The (010) facet of CoNi<sub>2</sub>Te<sub>2</sub> (Ibam, #72) (10.4 Å thick layer) was studied in HISS, where its theoretical band gap equals 0.0 eV.
Within PBEsol+DMFT, the (10-10) facet of ReB2-type B<sub>2</sub>Ru (10.0 Å thick layer) is found to have a theoretical band gap of 0.0 eV. Experiment gives bulk B2Ru (Pmmn) a band gap of 0 eV (a metal, no gap).